Simulation summary

Calculations on Rb$_2$Sc$_2$Bi$_2$S (rubidium scandium bismuth sulfide) in I4/mmm with GGA-PBEsol yield a mean atomic volume of 32.1 A^3/atom.

Calculations on CuMoO$_4$ (copper molybdenum oxide) in Cmcm (ε_[100] = +2.4%, uniaxial) with GGA-PBEsol yield a mean atomic volume of 12.7 A^3/atom. As measured, unstrained CuMoO4 (P-1) has a volume of 12.68 Å³/atom (diffraction).